[DFT-PBE] Ni2In-type Mn2Sn (space group P63/mmc) (remark: doubtful): cell length c = 5.472 angstrom, mean nearest-neighbour distance = 2.642 angstrom, first-shell Mn bond distance (max.) = 2.934 angstrom [experimental value: a = 4.379, c = 5.486 Å (Ni2In type)]
[DFT-r2SCAN] ThGeO4 (thorium orthogermanate) (space group I41/amd), under uniaxial strain of -2% in the [100] direction: cell length c = 6.601 angstrom, mass density = 7.174 g/cc, mean nearest-neighbour distance = 1.846 angstrom, smallest first-neighbour distance of oxygen = 1.753 angstrom, first-shell O bond distance (max.) = 1.754 angstrom, mean transverse strain ε_trans = 0.423 % [experimental value: unstrained ThGeO4 (zircon (β), I41/amd): c = 6.526 Å (thermally prepared), density = 7.08 g/cm³ (directly measured density)]
[DFT-PBEsol] tetragonal BaO2 (space group I4/mmm), +1.6% biaxial strain in the (100) plane (remark: doubtful): cell length c = 6.861 angstrom [experimental value: unstrained BaO2 (C11, tetragonal, I4/mmm): a = 3.816, c = 6.851 Å]
[DFT-PBEsol] LaScInN3 (space group Imm2) (remark: doubtful): cell length c = 10.92 angstrom
[DFT (LDA)] Ta2Si (ditantalum silicide) (space group I4/mcm), biaxially strained by +2% in the (100) plane: cell length c = 5.109 angstrom, mass density = 13.64 g/cc, mean nearest-neighbour distance = 2.592 angstrom, smallest first-neighbour distance of silicon = 2.554 angstrom, first-shell Si bond distance (max.) = 2.621 angstrom, strain perpendicular to the (100) plane = -1.839 % [experimental value: unstrained Ta2Si (Al2Cu type, tetragonal, I4/mcm): a = 6.157, c = 5.039 Å; unstrained Ta2Si (I4/mcm): density = 13.554 g/cm³ (X-ray)]
[DFT-PBEsol] PrBi2O4I (space group P4/mmm), under uniaxial strain of +1% in the [100] direction: cell length c = 9.417 angstrom, mass density = 8.382 g/cc, mean nearest-neighbour distance = 2.444 angstrom, smallest first-neighbour distance of bismuth = 2.252 angstrom, first-shell Bi bond distance (max.) = 2.267 angstrom, mean transverse strain ε_trans = -0.359 % [experimental value: unstrained PrBi2O4I (P4/mmm): a = 3.969, c = 9.619 Å (diffraction)]
[DFT-PBE] wurtzite InN (space group P63mc), -3% biaxial strain in the (10-10) plane: cell length c = 5.617 angstrom, mass density = 6.881 g/cc, mean nearest-neighbour distance = 2.162 angstrom, smallest first-neighbour distance of indium = 2.162 angstrom, first-shell In bond distance (max.) = 2.169 angstrom, strain perpendicular to the (10-10) plane = 2.655 % [experimental value: unstrained InN (P63mc): density = 6.81 g/cm³ (298 K); unstrained InN (wurtzite, P63mc): a = 3.54, c = 5.71 Å]
[DFT-PBEsol] YRu3Si2 (space group P6/mmm), biaxially strained by -1.5% in the (10-10) plane: cell length c = 3.568 angstrom, mass density = 8.015 g/cc, mean nearest-neighbour distance = 2.509 angstrom, smallest first-neighbour distance of silicon = 2.381 angstrom, first-shell Si bond distance (max.) = 2.393 angstrom, strain perpendicular to the (10-10) plane = 1.523 %